First-principles data

Task: estimate the PBEsol result for hcp Sn.
Answer: volume 26 Å³/atom
Experiment gives Sn (I41/amd) a volume of 27.05 Å³/atom (diffraction).

Q: What does Vashishta (force field) give for WZ InP (uniaxial ε_[0001] = +4.5%, ε_⊥ = 0)?
A: The energy relative to the unstrained cell is 20.94 meV/atom and the uniaxial stress, positive in tension is 5.526 GPa.

Q: What does rev-vdW-DF2 give for cubic GeTe?
A: The shear modulus (Hill average) is 39.51 GPa, the Young's modulus (Hill average) is 92.84 GPa, the elastic constant C11 is 143.6 GPa, the elastic constant C12 is -0.36 GPa and the elastic constant C44 is 25.82 GPa.
In experiments on GeTe (R3m), the shear modulus is 23.4 GPa (ultrasonic pulse-echo time of flight) and the Young's modulus is 50.9 GPa (resonant ultrasound spectroscopy at room temperature).

Q: What does PBE give for Pb3S2Te2Zn (P4/mmm, no. 123)?
A: The volume is 29 Å³/atom.

Q: What does PBE give for InGa3P4 (Cm)?
A: The hole mass (harmonic mean over directions) is 0.167 m_e.

Task: estimate the PBE result for In2PAs (Cm) (+1% uniaxial strain along [100]).
Answer: volume 28 Å³/atom

Task: estimate the PBEsol result for Nb2O9Sr3Ti (P-3m1, no. 164) (+0.75% uniaxial strain parallel to [0001]).
Answer: lattice constant a 5.612 Å, lattice constant c 6.947 Å, density 5.614 g/cm³, mean distance to the nearest neighbour 2.147 Å, shortest distance from O to its first shell of neighbours 1.974 Å and longest distance from O to its first shell of neighbours 2.010 Å

Q: What does PBE give for CoCu2 (Fm-3m, no. 225)?
A: The volume is 14 Å³/atom.

Q: What does MACE-MPA-0 (machine-learned potential) give for Bi2CoIrO6 (P4mm, no. 99) (remark: doubtful: it relaxed to a cell whose proportions differ from the given one's by over 8%; without LO-TO splitting)?
A: The highest zone-center phonon frequency is 653 cm-1.

Q: What does r2SCAN give for MnO5W (P4/n, no. 85)?
A: The net magnetic moment is 0.4 μB/atom.

Task: estimate the PBE result for W6MoN7 (P-6m2) (+3% biaxial strain in the (11-20) plane).
Answer: density of states within about 0.4 eV of the Fermi level 0.546 states/eV per atom

Task: estimate the rSCAN result for Mo2Ru2CN3 (P3m1).
Answer: calculated band gap 0.0 eV

Q: What does r2SCAN give for CoAgRu2 (P6/mmm)?
A: The density of states within about 0.4 eV of the Fermi level is 0.781 states/eV per atom, the spin polarisation near the Fermi level is -49.35 % and the largest spin moment on one atom is 2.494 μB.

Task: estimate the GFN1-xTB (tight binding) result for ordered Ge0.1Si0.9 (I-4m2, no. 119).
Answer: hole mass (harmonic mean over directions) 0.283 m_e, shear modulus (Hill average) 45.20 GPa, Young's modulus (Hill average) 114.8 GPa, elastic constant C11 150.6 GPa and elastic constant C12 38.20 GPa

Q: What does PBEsol give for TeZn (+1.5% (001) biaxial strain) (remark: without LO-TO splitting)?
A: The highest zone-center phonon frequency is 178 cm-1.
When unstrained TeZn (zinc blende, F-43m) is measured, the highest zone-centre phonon is 177 cm⁻¹ (single crystal, 300 K, off-resonance Raman).

Q: What does PBE give for HfMgY2 (Pmm2, no. 25) (external pressure of 8 GPa)?
A: The density of states within about 0.2 eV of the Fermi level is 1.192 states/eV per atom.

Task: estimate the SevenNet-l3i5 (machine-learned potential) result for FeB-type HfSi.
Answer: volume 17 Å³/atom
Experiment gives it a volume of 16.97 Å³/atom (diffraction).

Q: What does PBEsol give for an ultrathin sheet of PtSSe (+3% in-plane biaxial strain)?
A: The calculated smallest direct gap is 1.419 eV.

Q: What does PBEsol give for ordered MgSe0.75Te0.25 (P3m1, no. 156)?
A: The volume is 28 Å³/atom.

Task: estimate the PET-OMAD-S (machine-learned potential) result for O5SiW (Pm, no. 6) (remark: without LO-TO splitting).
Answer: highest zone-center phonon frequency 1000 cm-1

Task: estimate the PBEsol result for ordered Zn0.5Hg0.5Te (P3m1, no. 156).
Answer: volume 31 Å³/atom

Task: estimate the PET-OMat-S (machine-learned potential) result for Hf3S4Se2 (P-3m1) (remark: doubtful: it includes the strain energy of another functional's geometry).
Answer: formation energy -1.5 eV/atom

Task: estimate the PBE result for GeSi10Sn (Cm, no. 8) (-3% (100) biaxial strain).
Answer: energy relative to the unstrained cell 25.02 meV/atom and mean in-plane stress, positive in tension -6.336 GPa

Task: estimate the r2SCAN result for Cu3In4 (I4/mmm, no. 139) (+3% biaxial strain in (100), no Poisson relaxation).
Answer: density of states within about 0.2 eV of the Fermi level 0.352 states/eV per atom, energy relative to the unstrained cell 11.17 meV/atom and mean in-plane stress, positive in tension 2.710 GPa

Task: estimate the LDA result for GaIn2Sb3 (P3m1, no. 156) (+3% (0001) biaxial strain).
Answer: volume 33 Å³/atom

Q: What does PBE give for CGe2O6 (C222, no. 21) (remark: doubtful)?
A: The mean distance from the Ge site to its 4 nearest neighbours is 1.767 Å.

Q: What does PBEsol give for H6Li2O10SSe (P1, no. 1)?
A: The lowest optical phonon at the zone centre (negative if imaginary) is 55.80 cm⁻¹, the mean electronic relative permittivity is 2.501 and the long-wavelength refractive index (mean over directions) is 1.581.

Q: What does PBE+D3(BJ) give for InS (P6_3/mmc, no. 194) (initialized in the P63/mmc phase)?
A: The volume is 26 Å³/atom.
Experiment gives InS (Pnnm) a volume of 23.29 Å³/atom (diffraction).

Task: estimate the PET-OMat-S (machine-learned potential) result for a sheet of Bi2Te3.
Answer: lowest optical phonon at the zone centre (negative if imaginary) 33.54 cm⁻¹

Q: What does LDA give for gamma''-FeN (external pressure of 6 GPa) (remark: doubtful)?
A: The density of states within about 0.2 eV of the Fermi level is 0.618 states/eV per atom and the mean Fermi velocity is 3.840 10⁵ m/s.

Task: estimate the PBE+D3(BJ) result for CdI2-type I2Mg.
Answer: shear modulus (Hill average) 10.64 GPa, Young's modulus (Hill average) 26.61 GPa, elastic constant C11 49.41 GPa, elastic constant C12 13.76 GPa and elastic constant C13 6.37 GPa

Q: What does r2SCAN give for 6H-SZn?
A: The calculated band gap is 2.7 eV.
In the lab, SZn (P63mc) shows a band gap of 3.84 eV (6H).